Compound; Space group; System; expt.; Method; Remark; Result
Mn2PtGa; Pmmm; +1% uniaxial strain along [010]; -; PBEsol; -; magnetic moment per atom 0.00 μ_B/atom
cuprite-type argentous oxide; -; -0.75% uniaxial deformation along [110]; unstrained Ag2O (Pn-3m): highest zone-centre phonon 540 cm⁻¹ (powder, 300 K, far-infrared absorption); PET-MAD-S 1.6 (machine-learned potential); without LO-TO splitting; highest-frequency Γ mode without LO–TO splitting 544 cm-1
ordered Hf0.25Ti0.75Ge0.5Si1.5; P2, No. 3; +1.5% equibiaxial strain in (001), other strain components zero; -; PBE; -; "density of states within about 0.4 eV of the Fermi energy 0.373 states/eV per atom; total energy per atom referenced to zero strain 5.806 meV atom⁻¹; direction-averaged in-plane stress σ_ip (positive for tension) 4.231 GPa"
ordered Sn0.5Si1.5GeC; Cmm2, No. 35; at 5 GPa; -; GFN1-xTB (tight binding); -; density of states within about 0.2 eV of the Fermi energy 0.252 states/eV per atom
ordered MoHf0.5Ti0.5O4; Immm, No. 71; lattice fixed to that of Zr2HfTiO8; -; PBEsol; -; "density of states within about 0.4 eV of the Fermi energy 0.441 states/eV per atom; spin polarization near the Fermi level 74.55 %; maximum spin magnetic moment on a single atom 1.599 Bohr magnetons"
rutile nickel difluoride; -; -; ordered moment 2 μB (tetragonal, for Ni, 23 K); PBEsol+U; -; maximum spin magnetic moment on a single atom 1.829 Bohr magnetons
NiAs-type titanium monoarsenide; -; -; -; PBE; -; atomic volume 17.8 Å³ per atom
hafnium platinum silicide (HfPtSi); F-43m, No. 216; -; -; PBE; without LO-TO splitting; highest-frequency Γ mode without LO–TO splitting 252 cm-1
ordered CuZnAs0.25P0.75; P-43m, No. 215; -1.5% equibiaxial strain in (001); -; PBE; doubtful; total energy per atom referenced to zero strain 1.822 meV atom⁻¹
DyCoHg3; Pm-3m; -; -; PBE; -; E_form -0.08 eV/atom
ordered K0.5Na0.5HS; Pm, No. 6; -1% equibiaxial strain in (001); -; r²SCAN; -; atomic volume 20.1 Å³ per atom
Mo4SSe7; P3m1; +2% biaxial strain in the (0001) plane; -; r2SCAN+D3(BJ); -; strain perpendicular to the (0001) plane -0.796 %
indium gallium aluminum antimonide (InGa2Al3Sb6); Cm, No. 8; -; -; PBEsol; -; harmonic mean of the directional hole effective masses 0.089 m₀
IrCuAl2; Cmmm; -; -; LDA; -; E_form -0.44 eV/atom
ordered BaZr0.5Ti0.5O3; P4/mmm, No. 123; +2% axial strain along [001] at fixed cross-section; -; PBEsol; -; calculated minimum vertical band gap 2.253 eV
ordered Hf0.25Zr0.75Se2; P-3m1, No. 164; +1.6% equibiaxial strain in (0001), other strain components zero; -; PET-OMat-S+D3(BJ) (machine-learned potential); without LO-TO splitting; highest-frequency Γ mode without LO–TO splitting 246 cm-1
CsAu (caesium auride); Pm-3m, No. 221; -0.75% uniaxial deformation along [111]; -; LDA; without LO-TO splitting; highest-frequency Γ mode without LO–TO splitting 71 cm-1
SrMgTi2O6; I4mm; -; -; r²SCAN; -; atomic volume 12.7 Å³ per atom
GaInAsN; R3m, No. 160; -; -; PW91; -; calculated energy gap 0.00 eV
TaVSe5; I4mm; at 8 GPa; -; WC; -; density of states within about 0.2 eV of the Fermi energy 0.559 states/eV per atom
indium gallium aluminum antimonide (InGaAlSb3); Cm, No. 8; -; -; PBEsol; -; atomic volume 30.7 Å³ per atom
LiAsF6 (lithium hexafluoroarsenate(V)); R-3, No. 148; -; -; LDA; doubtful: the pseudopotential, basis or grid may have caused an error; atomic volume 10.6 Å³ per atom
Ag3Sb3Bi2; Pm, No. 6; at 1.5 GPa; -; revTPSS; -; atomic volume 23.9 Å³ per atom
ScNbO4; P-4m2; at 12 GPa; -; PBEsol; -; "length of lattice vector a 3.433 Å; unit-cell parameter c 5.014 Å; volumetric mass density 5.672 g/cm3; average nearest-neighbor distance 1.995 Å"